DFT results

[RPBE] LiCu₂Si (space group Fm-3m, cubic), compare: mixture: RPBE equilibrium volume = 12.35 Å³/atom, formation energy computed using the RPBE functional = -0.205 eV per atom [measured: volume = 12.04 Å³/atom (diffraction)]
[RPBE] CaZrGe2O7 (space group C2), compare: mixture: RPBE equilibrium volume = 14.23 Å³/atom, formation energy computed using the RPBE functional = -2.294 eV per atom
[RPBE] Nb₄CoSi (space group P4/mcc, tetragonal), compare: mixture: RPBE equilibrium volume = 16.35 Å³/atom, formation energy computed using the RPBE functional = -0.355 eV per atom
[RPBE] rocksalt hafnium nitride (space group Fm-3m, cubic), compare: structure: RPBE equilibrium volume = 11.96 Å³/atom, formation energy computed using the RPBE functional = -1.464 eV per atom [measured: volume = 11.53 Å³/atom (diffraction), formation enthalpy = -369.4 kJ/mol (NaCl type)]
[RPBE] SrAu2Ga (space group Pnma), compare: mixture: RPBE equilibrium volume = 23.85 Å³/atom, formation energy computed using the RPBE functional = -0.619 eV per atom
[RPBE] Ru15InB24 (space group P3m1), compare: mixture: RPBE equilibrium volume = 9.79 Å³/atom, formation energy computed using the RPBE functional = -0.202 eV per atom
[RPBE] MoCoB (space group Pnma, orthorhombic), compare: mixture: RPBE equilibrium volume = 10.39 Å³/atom, formation energy computed using the RPBE functional = -0.423 eV per atom [measured: volume = 10.26 Å³/atom (diffraction)]
[RPBE] Ti₅NbC₄ (space group C2/m, monoclinic), compare: mixture: RPBE equilibrium volume = 12.60 Å³/atom, formation energy computed using the RPBE functional = -0.665 eV per atom, maximum atomic moment m_max at the RPBE level = 0.00 μB
[RPBE] Hf₃Ir (space group I-42m, tetragonal), compare: mixture: RPBE equilibrium volume = 20.81 Å³/atom, formation energy computed using the RPBE functional = -0.528 eV per atom, maximum atomic moment m_max at the RPBE level = 0.00 μB
[RPBE] MnP-type PdGe (space group Pnma), compare: elements: RPBE equilibrium volume = 16.99 Å³/atom, formation energy computed using the RPBE functional = -0.426 eV per atom [measured: volume = 15.75 Å³/atom (diffraction)]
[RPBE] Li₃Ni₄Ge₂ (space group P-3m1, trigonal), compare: mixture: RPBE equilibrium volume = 12.13 Å³/atom, formation energy computed using the RPBE functional = -0.297 eV per atom, maximum atomic moment m_max at the RPBE level = 0.00 μB
[RPBE] A15 Nb₃Ga, compare: mixture: RPBE equilibrium volume = 17.71 Å³/atom, formation energy computed using the RPBE functional = -0.178 eV per atom [measured: volume = 17.21 Å³/atom (diffraction)]
[RPBE] Y8CN3 (space group R-3m), compare: mixture: RPBE equilibrium volume = 21.96 Å³/atom, formation energy computed using the RPBE functional = -0.813 eV per atom, maximum atomic moment m_max at the RPBE level = 0.00 μB
[RPBE] Ni3Si4 (space group R-3m), compare: mixture: RPBE equilibrium volume = 13.37 Å³/atom, formation energy computed using the RPBE functional = -0.351 eV per atom
[RPBE] Sr₄Pd₅Zn₃ (space group P-6m2, hexagonal), compare: mixture: RPBE equilibrium volume = 25.58 Å³/atom, formation energy computed using the RPBE functional = -0.558 eV per atom
[RPBE] DyPdTl (space group P-62m, hexagonal), compare: elements (remark: 4f levels left out): RPBE equilibrium volume = 23.32 Å³/atom, formation energy computed using the RPBE functional = -0.609 eV per atom [measured: volume = 21.39 Å³/atom (diffraction)]